Computed values

tetragonal Co2La (I41/amd) was studied in a learned potential, on a structure that the potential relaxed and DFT didn't, where its volume by a learned potential, on a structure that it relaxed and DFT didn't equals 19.17 Å³ per atom, its formation energy by a learned potential, on a structure that it relaxed and DFT didn't equals -0.004 eV per atom and its energy above rivals by a learned potential, on a structure that it relaxed and DFT didn't equals 41 meV per atom.
tetragonal Al8AuCu3Fe6Mg2 (P4/mmm) was studied in a learned potential, on a structure that the potential relaxed and DFT didn't, where its volume by a learned potential, on a structure that it relaxed and DFT didn't equals 12.87 Å³ per atom, its formation energy by a learned potential, on a structure that it relaxed and DFT didn't equals -0.255 eV per atom and its energy above rivals by a learned potential, on a structure that it relaxed and DFT didn't equals 30 meV per atom.
Within a learned potential, on a structure that the potential relaxed and DFT didn't, Sm5Co7BH9 (P4/nmm) is found to have a volume by a learned potential, on a structure that it relaxed and DFT didn't of 12.01 Å³ per atom, a formation energy by a learned potential, on a structure that it relaxed and DFT didn't of -0.451 eV per atom and an energy above rivals by a learned potential, on a structure that it relaxed and DFT didn't of 27 meV per atom.
Within a learned potential, on a structure that the potential relaxed and DFT didn't, Hf2Mn3P (P63/mmc) is found to have a volume by a learned potential, on a structure that it relaxed and DFT didn't of 14.20 Å³ per atom, a formation energy by a learned potential, on a structure that it relaxed and DFT didn't of -0.520 eV per atom and an energy above rivals by a learned potential, on a structure that it relaxed and DFT didn't of 122 meV per atom.
Within a learned potential, on a structure that the potential relaxed and DFT didn't, CrHf2N2 (I4/mmm) is found to have a volume by a learned potential, on a structure that it relaxed and DFT didn't of 12.27 Å³ per atom, a formation energy by a learned potential, on a structure that it relaxed and DFT didn't of -1.396 eV per atom and an energy above rivals by a learned potential, on a structure that it relaxed and DFT didn't of 128 meV per atom.
monoclinic V2CrFeKO9H (P21/m) was studied in a learned potential, on a structure that the potential relaxed and DFT didn't, where its volume by a learned potential, on a structure that it relaxed and DFT didn't equals 12.68 Å³ per atom, its formation energy by a learned potential, on a structure that it relaxed and DFT didn't equals -2.151 eV per atom and its energy above rivals by a learned potential, on a structure that it relaxed and DFT didn't equals 32 meV per atom.
Within a learned potential, on a structure that the potential relaxed and DFT didn't, monoclinic RhSbSe2 (P21/c) is found to have a volume by a learned potential, on a structure that it relaxed and DFT didn't of 21.88 Å³ per atom, a formation energy by a learned potential, on a structure that it relaxed and DFT didn't of -0.440 eV per atom and an energy above rivals by a learned potential, on a structure that it relaxed and DFT didn't of 109 meV per atom.
Within a learned potential, on a structure that the potential relaxed and DFT didn't, orthorhombic Mg2HBO4 (Imm2) is found to have a volume by a learned potential, on a structure that it relaxed and DFT didn't of 13.75 Å³ per atom, a formation energy by a learned potential, on a structure that it relaxed and DFT didn't of -2.608 eV per atom and an energy above rivals by a learned potential, on a structure that it relaxed and DFT didn't of 89 meV per atom.
orthorhombic CuTa2 (Pnma) was studied in a learned potential, on a structure that the potential relaxed and DFT didn't, where its volume by a learned potential, on a structure that it relaxed and DFT didn't equals 15.95 Å³ per atom, its formation energy by a learned potential, on a structure that it relaxed and DFT didn't equals 0.159 eV per atom and its energy above rivals by a learned potential, on a structure that it relaxed and DFT didn't equals 159 meV per atom.
Within a learned potential, on a structure that the potential relaxed and DFT didn't, monoclinic H2B4O7 (P21) is found to have a volume by a learned potential, on a structure that it relaxed and DFT didn't of 7.43 Å³ per atom, a formation energy by a learned potential, on a structure that it relaxed and DFT didn't of -2.315 eV per atom and an energy above rivals by a learned potential, on a structure that it relaxed and DFT didn't of 25 meV per atom. In experiments on H2B4O7 (phase not stated), the formation enthalpy is -676.5 kcal/mol, or -2.257 eV/atom (298 K).
Within a learned potential, on a structure that the potential relaxed and DFT didn't, RhZrSbSe5 (C2/m) is found to have a volume by a learned potential, on a structure that it relaxed and DFT didn't of 23.03 Å³ per atom, a formation energy by a learned potential, on a structure that it relaxed and DFT didn't of -0.794 eV per atom and an energy above rivals by a learned potential, on a structure that it relaxed and DFT didn't of 100 meV per atom.
Within a learned potential, on a structure that the potential relaxed and DFT didn't, La2RhSe (R-3m) is found to have a volume by a learned potential, on a structure that it relaxed and DFT didn't of 27.07 Å³ per atom, a formation energy by a learned potential, on a structure that it relaxed and DFT didn't of -1.400 eV per atom and an energy above rivals by a learned potential, on a structure that it relaxed and DFT didn't of 70 meV per atom.
Ag4S4O7 (P1) was studied in a learned potential, on a structure that the potential relaxed and DFT didn't, where its volume by a learned potential, on a structure that it relaxed and DFT didn't equals 15.39 Å³ per atom, its formation energy by a learned potential, on a structure that it relaxed and DFT didn't equals -0.838 eV per atom and its energy above rivals by a learned potential, on a structure that it relaxed and DFT didn't equals 38 meV per atom.
rhombohedral CuO (R-3c) was studied in a learned potential, on a structure that the potential relaxed and DFT didn't, where its volume by a learned potential, on a structure that it relaxed and DFT didn't equals 12.76 Å³ per atom, its formation energy by a learned potential, on a structure that it relaxed and DFT didn't equals -0.690 eV per atom and its energy above rivals by a learned potential, on a structure that it relaxed and DFT didn't equals 73 meV per atom. Experimentally, CuO (C2/c) has a volume of 10.13 Å³/atom (diffraction) and a formation enthalpy of -156 kJ/mol, or -0.808 eV/atom (298 K).
Within a learned potential, on a structure that the potential relaxed and DFT didn't, cubic Ta2SrH7 (Fd-3m) is found to have a volume by a learned potential, on a structure that it relaxed and DFT didn't of 9.10 Å³ per atom, a formation energy by a learned potential, on a structure that it relaxed and DFT didn't of -0.315 eV per atom and an energy above rivals by a learned potential, on a structure that it relaxed and DFT didn't of 10 meV per atom.
monoclinic V5Ca3O13 (Pm) was studied in a learned potential, on a structure that the potential relaxed and DFT didn't, where its volume by a learned potential, on a structure that it relaxed and DFT didn't equals 11.87 Å³ per atom, its formation energy by a learned potential, on a structure that it relaxed and DFT didn't equals -2.746 eV per atom and its energy above rivals by a learned potential, on a structure that it relaxed and DFT didn't equals 130 meV per atom.
Within a learned potential, on a structure that the potential relaxed and DFT didn't, monoclinic Co3VB8 (Pm) is found to have a volume by a learned potential, on a structure that it relaxed and DFT didn't of 7.51 Å³ per atom, a formation energy by a learned potential, on a structure that it relaxed and DFT didn't of -0.100 eV per atom and an energy above rivals by a learned potential, on a structure that it relaxed and DFT didn't of 265 meV per atom.
Within a learned potential, on a structure that the potential relaxed and DFT didn't, monoclinic B3As (C2) is found to have a volume by a learned potential, on a structure that it relaxed and DFT didn't of 10.61 Å³ per atom, a formation energy by a learned potential, on a structure that it relaxed and DFT didn't of 0.001 eV per atom and an energy above rivals by a learned potential, on a structure that it relaxed and DFT didn't of 192 meV per atom.
Within a learned potential, on a structure that the potential relaxed and DFT didn't, triclinic TcNbO5 (P-1) is found to have a volume by a learned potential, on a structure that it relaxed and DFT didn't of 11.33 Å³ per atom, a formation energy by a learned potential, on a structure that it relaxed and DFT didn't of -2.077 eV per atom and an energy above rivals by a learned potential, on a structure that it relaxed and DFT didn't of 55 meV per atom.
ScSi (Immm) was studied in a learned potential, on a structure that the potential relaxed and DFT didn't, where its volume by a learned potential, on a structure that it relaxed and DFT didn't equals 17.77 Å³ per atom, its formation energy by a learned potential, on a structure that it relaxed and DFT didn't equals -0.675 eV per atom and its energy above rivals by a learned potential, on a structure that it relaxed and DFT didn't equals 147 meV per atom.
Within a learned potential, on a structure that the potential relaxed and DFT didn't, orthorhombic Ta2CoS6 (Pnnm) is found to have a volume by a learned potential, on a structure that it relaxed and DFT didn't of 17.90 Å³ per atom, a formation energy by a learned potential, on a structure that it relaxed and DFT didn't of -0.819 eV per atom and an energy above rivals by a learned potential, on a structure that it relaxed and DFT didn't of 147 meV per atom.
Within a learned potential, on a structure that the potential relaxed and DFT didn't, monoclinic Ag2S3O6 (C2/c) is found to have a volume by a learned potential, on a structure that it relaxed and DFT didn't of 14.80 Å³ per atom, a formation energy by a learned potential, on a structure that it relaxed and DFT didn't of -0.907 eV per atom and an energy above rivals by a learned potential, on a structure that it relaxed and DFT didn't of 103 meV per atom.
Within a learned potential, on a structure that the potential relaxed and DFT didn't, triclinic BeB11CAs3 (P1) is found to have a volume by a learned potential, on a structure that it relaxed and DFT didn't of 9.77 Å³ per atom, a formation energy by a learned potential, on a structure that it relaxed and DFT didn't of -0.007 eV per atom and an energy above rivals by a learned potential, on a structure that it relaxed and DFT didn't of 203 meV per atom.
tetragonal Be2SiO4 (I-42d) was studied in a learned potential, on a structure that the potential relaxed and DFT didn't, where its volume by a learned potential, on a structure that it relaxed and DFT didn't equals 8.02 Å³ per atom, its formation energy by a learned potential, on a structure that it relaxed and DFT didn't equals -3.107 eV per atom and its energy above rivals by a learned potential, on a structure that it relaxed and DFT didn't equals 75 meV per atom. Measurements on Be2SiO4 (R-3) find a volume of 8.85 Å³/atom (diffraction) and a formation enthalpy of -2159 kJ/mol, or -3.1963 eV/atom (298 K).